| formula | symmetry | case | method | remark | result | experiment |
|---|---|---|---|---|---|---|
| Mg4SeTe3 | I-42m | +1.6% biaxial strain in the (001) plane | DFT-LDA | - | strain-induced change in total energy 1.550 meV/atom; mean in-plane stress (negative in compression) 0.541 GPa | - |
| ditungsten boride (W2B) | I4/mcm | - | TM | - | V/N 12.2 Å^3/atom | volume = 12.26 Å³/atom (diffraction) |
| Zr2BiSb | R3m | -2.25% uniaxial strain along [0001], other dimensions held | r2SCAN-L | - | N(E) within ~0.2 eV of EF 0.308 states/eV per atom; average electron speed at the Fermi level 2.808 10⁵ m/s | - |
| Li7P | Fm-3m | - | HSE12 | - | N(E) within ~0.2 eV of EF 0.307 states/eV per atom | - |
| Y2SiS | P4/mmm | - | r²SCAN | - | V/N 23.2 Å^3/atom | - |
| ordered Pd2Ge0.5Si0.5 | P4mm | on the lattice of Ni4GeSi | r²SCAN | - | mean nearest-neighbour (NN) spacing 2.219 Å; average distance from the Pd site to its first coordination shell 2.512 Å | - |
| Ag6Al | C2/m | - | GFN1-xTB (tight binding) | doubtful: it relaxed to a cell whose proportions differ from the given one's by over 8% | modulus of rigidity (Hill average) 21.70 GPa; Hill Young's modulus EH 60.49 GPa; ν (Hill average) 0.394; longitudinal sound velocity vl (polycrystalline) 3.781 km s⁻¹; aggregate shear-wave velocity VS 1.584 km s⁻¹; Debye temperature ΘD from the average sound velocity 201.7 K | - |
| Pd2Ag2Al | I4/mmm | - | PET-OMat-S (machine-learned potential) | without LO-TO splitting | top zone-centre optical mode 306 cm⁻¹ | - |
| ordered InAs0.8Sb0.2 | R3m | at 1.5 GPa | GFN1-xTB (tight binding) | - | lowest optical phonon frequency at Γ (imaginary shown as negative) -27.53 cm⁻¹ | - |
| ordered Mg0.8Zn0.2S0.6Se0.4 | R3m | -0.5% biaxial strain in the (0001) plane | vdW-DF-cx | - | V/N 23.9 Å^3/atom | - |
| NaInPbO4 | I-4 | - | DFT-LDA | doubtful: it includes the strain energy of another functional's geometry | formation energy from the elements -1.32 eV/atom | - |
| Ti4RuPd | P4/mmm | - | HSE | - | formation energy from the elements -0.58 eV/atom | - |
| TiSnO4 | I-4m2 | +1.5% biaxial strain in the (001) plane | rigid-ion Morse (force field) | - | strain-induced change in total energy 5.652 meV/atom; mean in-plane stress (negative in compression) 4.817 GPa | - |
| BaNbAuAs2 | I-4m2 | - | rSCAN | - | N(E) within ~0.2 eV of EF 0.839 states/eV per atom | - |
| TlGaPAs | R3m | on the lattice of InGaPAs | LAK | doubtful: so small a gap may close between the k-points | computed VBM–CBM gap 0.05 eV | - |
| VMoAs2 | P-3m1 | on the lattice of VMoP2 | HSE | - | N(E) within ~0.2 eV of EF 0.386 states/eV per atom; average electron speed at the Fermi level 4.668 10⁵ m/s | - |
| Mo2Ti3Mn | R-3m | - | SevenNet-l3i5 (machine-learned potential) | - | B0 149 GPa | - |
| YPt2Ge2 | I4/mmm | - | HSE | - | V/N 18.4 Å^3/atom | - |
| B20 osmium monosilicide | - | - | DFT-LDA | - | V/N 13.2 Å^3/atom | volume = 13.22 Å³/atom (diffraction) |
| ordered Mg0.4Hg0.2Zn0.4Te | R3m | +6.75% shear strain between [0001] and [11-20] | HSE | - | computed min. direct gap 1.399 eV; strain-induced change in total energy 6.483 meV/atom; shear stress 0.955 GPa | - |
| CH3Cl | Cmc21 | at 3 GPa | rVV10 | - | lowest optical phonon frequency at Γ (imaginary shown as negative) 110.6 cm⁻¹ | - |
| Hg2Be3S4Se | R3m | - | PET-OMat-S (machine-learned potential) | - | V/N 19.3 Å^3/atom | - |
| Ag2LiAsTeSe3 | P1 | - | DFT-LDA | - | computed VBM–CBM gap 0.28 eV | - |
| WMo2C3 | Amm2 | - | r²SCAN | - | electron-phonon coupling parameter 0.182; electron mean free path at 300 K 21.66 nm | - |